Within DFT (r2SCAN), indium gallium aluminum nitride (In<sub>2</sub>GaAlN<sub>4</sub>) (space group No. 38) is found to have a volume of 13.1 Å³ per atom.

Within WC, the Ta-Mo compound Ta<sub>6</sub>Mo (space group No. 139) (under 1.5 GPa pressure) is found to have a volume of 17.2 Å³ per atom.

Al<sub>3</sub>B<sub>5</sub>N<sub>8</sub> (space group No. 187) (under 6 GPa pressure) was studied in MACE-MPA-0+D3(BJ) (machine-learned potential), where its volume equals 9.7 Å³ per atom.

Within DFT (PBEsol), lanthanum titanium aluminum oxide (La<sub>3</sub>TiAl<sub>2</sub>O<sub>9</sub>) (space group No. 164) (under 3 GPa pressure) is found to have a volume of 11.1 Å³ per atom.

cubic perovskite MnKCl<sub>3</sub> ((111) biaxial strain, ε = -3%) was studied in PBEsol+U, where its volume equals 24.4 Å³ per atom.

Within DFT (PBEsol), Ag3Pd5 (space group C2/m) (C2/m order with 46% unlike pairs) is found to have a volume of 15.3 Å³ per atom.

Within DFT (PBEsol), HfTi<sub>2</sub>CrC<sub>2</sub>N<sub>2</sub> (space group No. 8) (Cm chemical order, 58% hetero-pairs) is found to have a volume of 9.9 Å³ per atom.

Within PET-OMat-S (machine-learned potential), AlMo (space group C2/m) is found to have a volume of 15.5 Å³ per atom.

Within DFT (PBEsol), the Pd-Cu-In compound Pd<sub>5</sub>CuIn<sub>4</sub> (space group No. 123) is found to have a volume of 16.2 Å³ per atom.

Cu3Au-type Ir<sub>3</sub>Zr (under 2 GPa pressure) was studied in hybrid DFT (HSE06), where its volume equals 15.2 Å³ per atom. Measurements on Ir3Zr (Pm-3m) at ambient pressure find a volume of 15.29 Å³/atom (diffraction).

niobium titanium carbide (Nb<sub>4</sub>TiC<sub>3</sub>) (space group No. 194) (under 4 GPa pressure) was studied in DFT (r2SCAN), where its volume equals 13.1 Å³ per atom.

Within hybrid DFT (HSE06), Ga<sub>3</sub>In<sub>2</sub>P<sub>4</sub>As (space group No. 8) (under 6 GPa pressure) is found to have a volume of 21.3 Å³ per atom.

Within MACE-MPA-0 (machine-learned potential), the Li-Cd-In compound Li<sub>2</sub>CdIn (space group No. 216) is found to have a volume of 19.2 Å³ per atom.

Mo<sub>2</sub>Ta<sub>2</sub>CN<sub>3</sub> (space group No. 156) (uniaxial [0001] strain of +0.5%) was studied in PET-MAD-S 1.6 (machine-learned potential), where its volume equals 10.6 Å³ per atom.

C<sub>5</sub>H<sub>6</sub>N<sub>2</sub>O<sub>5</sub> (space group No. 2) (under 1 GPa pressure) was studied in HSE06+D3(BJ), where its volume equals 8.8 Å³ per atom. In experiments on C5H6N2O5 (P-1) at ambient pressure, the volume is 9.51 Å³/atom (298 K, diffraction).

BAlN<sub>2</sub> (space group No. 29) ((001) biaxial strain, ε = +3%) was studied in DFT (r2SCAN), where its volume equals 8.1 Å³ per atom.